When silver-site lutetium in monoclinic silver carbonate (12.5% Lu) is calculated with DD-r²SCANH, the calculated maximum bandgap in the neighbourhood of the Fermi energy is 2.175 eV and the calculated energy gap between occupied and unoccupied states is 2.175 eV. As measured, undoped Ag2CO3 (monoclinic, P21/m) has a band gap of 2.5 eV.

We ran r2SCAN on aluminum-site tin (site 7 of 7) in Al₇As₅Sb₂ in R3m (1 in 21) (remark: doubtful) and found that its cell spin magnetic moment is 0.250 Bohr magnetons and its largest single-site spin moment (m_max) is 0.040 Bohr magnetons.

We ran PBEsol on the (100) Co₅Nb surface in Cmmm (5.3 Å film) and found that its magnetization M is 1.00 μB per atom.

When the (100) GaNi₂V surface in I4/mmm (3.9 Å film) is calculated with HSEsol, the calculated E_gap is 0.00 eV.

We ran HSE06 on the (10-10) surface of Y6RuGa2 in P-62m (20.0 Å film) and found that its vacuum work function is 2.96 eV.

We ran PBEsol on AgCl₆CsRu in P312 and found that its unit-cell edge length a is 6.568 Å, its c-axis lattice parameter is 7.503 Å, its ρ is 3.285 g cm⁻³, its mean nearest-neighbor separation is 2.476 Å and its nearest-neighbor distance averaged over Cl atoms is 2.317 Å.

We ran r2SCAN on F₄NbO₈Ta₃ in Pmm2 and found that its formation energy from the elements is -3.23 eV atom⁻¹.

We ran r2SCAN on the (001) strontium zirconate surface in C2/c (8.3 Å film) and found that its E_vac − E_VBM is 6.07 eV.

We ran rVV10 on a sheet of SbTeBr in P3m1 (3 layers) and found that its calculated E_gap is 0.00 eV.

When a neutral vacancy on the titanium sublattice (site 1 of 3) in C₄Hf₂Nb₃Ti₃ in P3m1 (48-atom cell, from the pure elements) is calculated with r²SCAN+SOC (remark: doubtful: it includes the strain energy of another functional's geometry), the formation energy is 4.59 eV.

We ran LDA on the (110) AlAuCuMn surface in F4̄3m (4.3 Å film) (remark: doubtful: it includes the strain energy of another functional's geometry) and found that its surface formation energy is 1.84 J m-2.

We ran HSE06 on silicon-site gallium (3-fold site) in NiRhScSi₃ in C2/m (1 in 24) and found that its electronic DOS in a window of about ±0.4 eV centered on the Fermi energy is 0.283 states/eV per atom.

When neutral antisite indium on the titanium sublattice (15-fold site) in InNTi₃ in Cmmm (30-atom cell, from the pure elements) is calculated with PET-MAD-S 1.6 (machine-learned potential), the formation energy is 2.60 eV.

When Tl2SeSO4F2 in Pm is calculated with r2SCAN, the TlSeO₂F–TlSO₂F mixing energy (P21/m endmembers as reference) is 0.521 meV atom⁻¹.

When a neutral Rb vacancy in RbMnSe2 in I-4m2 (36-atom cell, from the pure elements) is calculated with r2SCAN, the formation energy is 2.92 eV.

When a neutral Cu-on-Pd antisite in LaPdCuZn in R3m (32-atom cell, from the pure elements) is calculated with N12 (remark: doubtful: it includes the strain energy of another functional's geometry), the formation energy is 1.06 eV.

When Co₂PtTi in P4/mmm is calculated with MACE-MPA-0 (machine-learned potential), the formation energy from the elements is -0.52 eV atom⁻¹.

We ran PBEsol on the (110) AlNbTiW surface in F4̄3m (6.7 Å film) and found that its vacuum work function is 4.51 eV.

When a neutral O interstitial in C in Fd-3m (54-atom cell, from the pure elements) is calculated with PBEsol, the formation energy is 7.75 eV.

When KCO₂H in Cmcm is calculated with PBEsol, the formation energy from the elements is -1.33 eV atom⁻¹. Experiment gives it a formation enthalpy of -679.7 kJ/mol (298.15 K, critically evaluated thermochemical data).

When tantalum-site tungsten (site 3 of 3) in CN₄Ta₅ in P6̄m2 (5% W) is calculated with r²SCAN+SOC, the electronic DOS in a window of about ±0.4 eV centered on the Fermi energy is 0.210 states/eV per atom.

We ran r2SCAN on the neutral cadmium self-interstitial in Cd₈S₇Se in Pmm2 (32-atom cell) and found that its maximum host-atom displacement is 0.357 Å.

When Ca₄GePt₄Si₃ in R3 is calculated with PBEsol, the B0 is 87 GPa.

When platinum-site palladium in CuIn₄Pt₂ in R3̄m (1 in 8) is calculated with HSE06, the electronic DOS in a window of about ±0.4 eV centered on the Fermi energy is 0.385 states/eV per atom.